SrPdAuAg (space group I-4m2) by GGA-PBEsol -> volume 19.7 Å³/atom
ZrPtS4 (space group Cm) by HSE06+D3(BJ) -> formation energy -0.91 eV/atom
rhombohedral Cd3Pb2S3Te2 (space group R3m, no. 160) by r²SCAN -> computed smallest direct gap 0.294 eV
tetragonal Ga3P2As (space group I-4m2, no. 119), -1% biaxial strain in the (001) plane by SCAN -> volume 20.8 Å³/atom
K3Na3Sb2AsH3 (space group R3) by DFT-LDA (remark: doubtful) -> mean electronic relative permittivity 6.090, long-wavelength refractive index (mean over directions) 2.468
rhombohedral Ca2AsPS6 (space group R3, no. 146), +0.5% biaxial strain in the (0001) plane by r²SCAN+D3(BJ) (remark: without LO-TO splitting) -> highest zone-center phonon frequency 571 cm-1
triclinic CrZnP2O7 (space group P1, no. 1) by PBEsol+SOC -> net magnetic moment 0.36 μB/atom
MgZn3S3Te (space group P3m1), on the lattice of CdZn3S3Te by r²SCAN -> computed smallest direct gap 0.503 eV
Zr2PtNiGe2 (space group P-4m2) by PET-OMat-S (machine-learned potential) -> shear modulus (Hill average) 69.06 GPa, Young's modulus (Hill average) 177.9 GPa, elastic constant C11 229.1 GPa, elastic constant C12 83.88 GPa, elastic constant C13 101.7 GPa, elastic constant C33 225.2 GPa
Ti4C2SbTe (space group P-6m2) by r²SCAN -> phonon-limited resistivity at 300 K 34.0 μΩ cm
tetragonal Na2K2SSe (space group P4mm, no. 99) by GGA-PBEsol -> mean electron effective mass 0.26 m_e
orthorhombic GaInCd2Ag4 (space group Cmmm, no. 65) by r²SCAN -> volume 18.7 Å³/atom
rhombohedral SnRbSb (space group R3m, no. 160) by GGA-PBEsol (remark: without LO-TO splitting) -> highest zone-center phonon frequency 173 cm-1
Mo3Ir (space group Pm-3n) by HSE12 -> computed band gap 0.00 eV; vs measured: band gap 0 eV (a metal, no gap)
ZrAuZn4 (space group P6/mmm), -0.8% biaxial strain in the (11-20) plane by PET-MAD-S 1.6 (machine-learned potential) (remark: without LO-TO splitting) -> highest zone-center phonon frequency 236 cm-1
orthorhombic manganese(II) selenide (space group Pmc21, no. 26), on the lattice of MnS by GGA-PBEsol -> largest spin moment on one atom 3.604 μB
Ta3InC (space group Cmcm) by vdW-DF -> density of states within about 0.2 eV of the Fermi level 0.411 states/eV per atom
rhombohedral CaRaSe2 (space group R-3m, no. 166) by r²SCAN -> static dielectric constant 12.2
tetragonal Al2TeSe4 (space group I4/m, no. 87), at 1 GPa by GGA-PBEsol -> lowest optical phonon at the zone centre (negative if imaginary) 94.73 cm⁻¹, mean lattice thermal conductivity at 300 K 4.602 W/(m K), lattice thermal conductivity across the c axis at 300 K 4.044 W/(m K), lattice thermal conductivity along the c axis at 300 K 5.718 W/(m K), mean lattice thermal conductivity at 300 K with a single isotope of each element 4.731 W/(m K)
MnRe3Ga4Si4 (space group I4mm) by r²SCAN (remark: doubtful: the gap is so narrow that the bands may be inverted) -> mean electron effective mass 0.66 m_e
trigonal germanium monotelluride (space group P3m1, no. 156) by rVV10 -> density of states within about 0.4 eV of the Fermi level 0.122 states/eV per atom
orthorhombic PtPd3S4 (space group Fmmm, no. 69) by TM -> formation energy -0.33 eV/atom
orthorhombic MgCa (space group Cmmm, no. 65) by SCAN+rVV10 -> density of states within about 0.4 eV of the Fermi level 0.785 states/eV per atom
tetragonal Ga2GeSe (space group I-42d, no. 122) by HSE -> formation energy -0.35 eV/atom
Sn5Si3 (space group Amm2) by PET-OMAD-S (machine-learned potential) -> lowest optical phonon at the zone centre (negative if imaginary) 27.04 cm⁻¹
monoclinic HgCdMgSe3 (space group Cm, no. 8) by HSE -> computed smallest direct gap 1.539 eV
trigonal HgZnTe2 (space group P3m1, no. 156), +3% biaxial strain in the (11-20) plane by r²SCAN (remark: without LO-TO splitting) -> highest zone-center phonon frequency 169 cm-1
monoclinic BiLaNa2S4 (space group P2/m, no. 10), +1.5% uniaxial strain along [100] by r²SCAN -> lowest optical phonon at the zone centre (negative if imaginary) 40.56 cm⁻¹, mean electronic relative permittivity 5.918, long-wavelength refractive index (mean over directions) 2.433
tetragonal PdFe2Nb2Ti (space group I4mm, no. 107) by MACE-MPA-0 (machine-learned potential) -> formation energy -0.23 eV/atom
Bi2O2Se (space group I4/mmm), +3% biaxial strain in the (100) plane by HSE -> volume 19.1 Å³/atom; vs measured: unstrained Bi2O2Se (I4/mmm): volume 18.49 Å³/atom (diffraction)
orthorhombic NbLi3Se2Te2 (space group Cmm2, no. 35) by r²SCAN (remark: doubtful: two programs disagree under PBEsol) -> volume 33.4 Å³/atom
trigonal Pt2TiO6 (space group P-31m, no. 162) by SCAN -> volume 10.5 Å³/atom